DFT results

monoclinic BaSrZrWO$_{4}$N$_{2}$ [Cc] by r²SCAN+rVV10 -> volume 14 Å³ per atom
monoclinic LuScAl$_{19}$B$_{42}$ [Pm] by DFT (r2SCAN) -> volume 9 Å³ per atom
triclinic LiAg$_{7}$Hg$_{3}$Sn$_{4}$TcTe$_{8}$Se$_{8}$ [P1] by r²SCAN+rVV10 -> volume 30 Å³ per atom
monoclinic ZrGeO$_{3}$ [P2$_{1}$/c] by DFT (r2SCAN) -> volume 14 Å³ per atom
orthorhombic AcW$_{4}$Mo$_{2}$N$_{9}$ [Cmcm] by DFT (r2SCAN) -> volume 12 Å³ per atom
CdAl2As2Te [Cmc21] by DFT (r2SCAN) -> volume 26 Å³ per atom
BaThO3 [Pnma] by DFT (r2SCAN) -> volume 18 Å³ per atom [experimental value: BaThO3 (Pm-3m): volume 17.98 Å³/atom (diffraction)]
monoclinic CaNdNiTaO$_{6}$ [Pc] by PBE0 -> volume 12 Å³ per atom
tetragonal CsTaN$_{2}$ [I$\bar{4}$2d] by hybrid DFT (HSE06) -> volume 21 Å³ per atom
orthorhombic Mn$_{3}$NiGe$_{3}$ [Pnma] by DFT (r2SCAN) -> volume 15 Å³ per atom
tetragonal LiHoTe$_{2}$ [I4$_{1}$/amd] by DFT (r2SCAN) -> volume 29 Å³ per atom
olivine LiMgAsO$_{4}$ by r²SCAN+U -> volume 11 Å³ per atom
rhombohedral Ti$_{8}$Mo$_{3}$Ge$_{4}$C$_{9}$ [R$\bar{3}$m] by DFT-PBEsol -> volume 12 Å³ per atom
tetragonal Lu$_{6}$FeV$_{5}$O$_{24}$ [I$\bar{4}$m2] by r²SCAN+U -> volume 13 Å³ per atom
orthorhombic LiMg$_{3}$AlTe$_{5}$ [C222] by DFT (r2SCAN) -> volume 32 Å³ per atom
monoclinic V$_{2}$GeP$_{3}$ [Cm] by DFT (r2SCAN) -> volume 14 Å³ per atom
V2OF8 [Cc] by r²SCAN+U+rVV10 -> volume 12 Å³ per atom
orthorhombic BaCd$_{2}$Te$_{3}$ [Pmn2$_{1}$] by r²SCAN+rVV10 -> volume 38 Å³ per atom
triclinic P$_{2}$O$_{3}$ [P$\bar{1}$] by HSE06+D3 -> volume 14 Å³ per atom [experimental value: P2O3 (P21/m): volume 16.60 Å³/atom (diffraction)]
Ti2Co [I4/mmm] by DFT (r2SCAN) -> volume 14 Å³ per atom [experimental value: Ti2Co (Fd-3m): volume 12.70 Å³/atom (diffraction)]
tetragonal NaSr$_{5}$Ca$_{2}$MnMo$_{7}$O$_{32}$ [P$\bar{4}$] by r²SCAN+rVV10 -> volume 14 Å³ per atom
Hf21HgGe2C14Sb12 [R-3] by DFT (r2SCAN) -> volume 22 Å³ per atom
trigonal ordered Ge$_{0.5}$Si$_{0.5}$ [P3$_{1}$12] by DFT (r2SCAN) -> volume 23 Å³ per atom
rhombohedral NaBa$_{2}$SrCdAsS$_{3}$ [R3m] by DFT (r2SCAN) -> volume 29 Å³ per atom
tetragonal Sr$_{6}$Ni$_{2}$AsCl$_{5}$ [I4/mmm] by r²SCAN+rVV10 -> volume 30 Å³ per atom
monoclinic PdPt$_{4}$Au [C2/m] by DFT-PBEsol -> volume 15 Å³ per atom
monoclinic Cs$_{3}$GaSe$_{3}$ [C2/m] by r²SCANh -> volume 40 Å³ per atom
Bi2Ge3O9 [P63/m] by r²SCANh -> volume 15 Å³ per atom [experimental value: volume 14.86 Å³/atom (diffraction)]
tetragonal Hf$_{11}$Nb$_{5}$N$_{16}$ [I4mm], spin-unpolarized by DFT (r2SCAN) -> volume 11 Å³ per atom
hexagonal BaSb$_{2}$Te$_{4}$ [P6$_{3}$mc] by r²SCAN+rVV10 -> volume 36 Å³ per atom
monoclinic KBa$_{2}$Mo$_{2}$ReO$_{12}$ [C2/c] by DFT (r2SCAN) -> volume 17 Å³ per atom
KSc3O5 [P-6m2] by DFT (r2SCAN) -> volume 13 Å³ per atom